First-principles data

At the LAK level, orthorhombic Ba₂Sr₂O₃ (barium strontium oxide) [Cmm2] shows an enthalpy of mixing ΔH_mix from the P4̄3m end members Ba₄O₃ and Sr₄O₃ of 10.25 meV/atom.

At the r2SCAN level, tetragonal NiIn₂ intermetallic [P4/mmm] (remark: without LO-TO splitting) shows a highest-frequency Γ mode without LO–TO splitting of 212 cm^-1.

In the lab, unstrained TaS2 (P63/mmc) shows a volume of 19.18 Å³/atom (diffraction). According to r2SCAN+D3(BJ)-ATM, 2H-TaS₂ (under uniaxial strain of +3% in the [112̄0] direction) has a volume of 19.8 Å^3/atom.

At the CAM-B3LYP level, monoclinic Sr₂CrNbO₆ (strontium chromium niobium oxide) [C2/m] (under uniaxial strain of +3% in the [010] direction) (remark: not the ground state) shows a net magnetization of 0.30 μ_B/atom.